Simulation summary

ordered In0.5Ga0.5N (space group P3m1) (-1% uniaxial strain along [11-20]) was studied in GFN1-xTB (tight binding) (remark: without LO-TO splitting), where its highest-frequency Γ mode without LO–TO splitting equals 467 1/cm.
Within CHGNet 0.3.0+D3(BJ) (machine-learned potential), a two-dimensional crystal of molybdenum ditelluride (+1.6% uniaxial strain in its plane, at right angles to a shortest lattice vector, other dimensions held) (remark: without LO-TO splitting) is found to have a highest-frequency Γ mode without LO–TO splitting of 254 1/cm.
anti-Ruddlesden-Popper Ca4Sb2O (space group I4/mmm) (-3% biaxial strain in the (001) plane) was studied in PET-OMat-S (machine-learned potential) (remark: without LO-TO splitting), where its highest-frequency Γ mode without LO–TO splitting equals 393 1/cm.
A two-dimensional crystal of germanium monoselenide (+1.5% uniaxial strain along a shortest lattice vector) was studied in DFT (PBEsol) (remark: without LO-TO splitting), where its highest-frequency Γ mode without LO–TO splitting equals 238 1/cm.
LaScTa2O8 (space group P2) was studied in SevenNet-l3i5+D3(BJ) (machine-learned potential) (remark: without LO-TO splitting), where its highest-frequency Γ mode without LO–TO splitting equals 792 1/cm.
zinc telluride (space group F-43m) was studied in DFT (r2SCAN) (remark: without LO-TO splitting), where its highest-frequency Γ mode without LO–TO splitting equals 176 1/cm. Experimentally, it has a highest zone-centre phonon of 177 cm⁻¹ (zinc blende, single crystal, 300 K, off-resonance Raman).
Within MACE-MPA-0 (machine-learned potential), B2 NiMn (space group Pm-3m) (on the lattice of NiZn) (remark: without LO-TO splitting) is found to have a highest-frequency Γ mode without LO–TO splitting of 237 1/cm.
InAlNSb (space group P3m1) was studied in DFT (PBE) (remark: without LO-TO splitting), where its highest-frequency Γ mode without LO–TO splitting equals 634 1/cm.
Within DFT (PBEsol), CuAu-ordered GaSb0.5As0.5 (remark: without LO-TO splitting) is found to have a highest-frequency Γ mode without LO–TO splitting of 243 1/cm.
titanium monosilicide (space group Fm-3m) was studied in PW91 (remark: without LO-TO splitting), where its highest-frequency Γ mode without LO–TO splitting equals 387 1/cm.
A two-dimensional crystal of gallium(II) sulfide was studied in DFT (PBE) (remark: without LO-TO splitting), where its highest-frequency Γ mode without LO–TO splitting equals 358 1/cm.
NbV (space group Cmmm) (+0.75% shear strain between [100] and [001]) was studied in DFT (PBE) (remark: without LO-TO splitting), where its highest-frequency Γ mode without LO–TO splitting equals 226 1/cm.
TaVN2 (space group P-6m2) (+1% biaxial strain in the (0001) plane) was studied in PET-OMAD-S (machine-learned potential) (remark: without LO-TO splitting), where its highest-frequency Γ mode without LO–TO splitting equals 637 1/cm.
Within PET-OMAD-S (machine-learned potential), a sheet of InSbSTe2 (remark: without LO-TO splitting) is found to have a highest-frequency Γ mode without LO–TO splitting of 221 1/cm.
ordered Mg0.5Zn0.5O (space group P3m1) (+1% biaxial strain in the (0001) plane) was studied in rigid-ion Morse (force field) (remark: without LO-TO splitting), where its highest-frequency Γ mode without LO–TO splitting equals 630 1/cm.
Within DFT (LDA), Ba3NSb (space group Pm-3m) (on the lattice of Sr3NSb) (remark: without LO-TO splitting) is found to have a highest-frequency Γ mode without LO–TO splitting of 174 1/cm.
Within PET-OMat-S (machine-learned potential), hcp zinc (space group P63/mmc) (-2% uniaxial strain along [0001]) (remark: without LO-TO splitting) is found to have a highest-frequency Γ mode without LO–TO splitting of 178 1/cm. Experiment gives unstrained Zn (hcp, P63/mmc) a highest zone-centre phonon of 4.57 THz (80 K, Γ3+ mode).
Within DFT (PBE), CdMnSe2 (space group P3m1) (remark: without LO-TO splitting) is found to have a highest-frequency Γ mode without LO–TO splitting of 201 1/cm.
Within DFT (PBE), cubic gallium(III) nitride (at 3 GPa) (remark: without LO-TO splitting) is found to have a highest-frequency Γ mode without LO–TO splitting of 526 1/cm. In the lab, GaN (F-43m) at ambient pressure shows a highest zone-centre phonon of 552 cm⁻¹.
Within MACE-MPA-0 (machine-learned potential), GeCd3Zn2O6 (space group P3m1) (remark: without LO-TO splitting) is found to have a highest-frequency Γ mode without LO–TO splitting of 563 1/cm.
Within SevenNet-l3i5 (machine-learned potential), KLaRu2O6 (space group P4/mmm) (remark: without LO-TO splitting) is found to have a highest-frequency Γ mode without LO–TO splitting of 583 1/cm.
YNbN2S (space group P-6m2) (+0.5% uniaxial strain along [0001]) was studied in MACE-MPA-0 (machine-learned potential) (remark: without LO-TO splitting), where its highest-frequency Γ mode without LO–TO splitting equals 680 1/cm.
Within PET-OMat-S (machine-learned potential), MgCo6Ge3Si3 (space group P-6m2) (remark: without LO-TO splitting) is found to have a highest-frequency Γ mode without LO–TO splitting of 439 1/cm.
Within PET-MAD-S 1.6 (machine-learned potential), rock-salt rubidium fluoride (remark: without LO-TO splitting) is found to have a highest-frequency Γ mode without LO–TO splitting of 160 1/cm. In experiments on it, the highest zone-centre phonon is 156 cm⁻¹ (far-infrared reflection).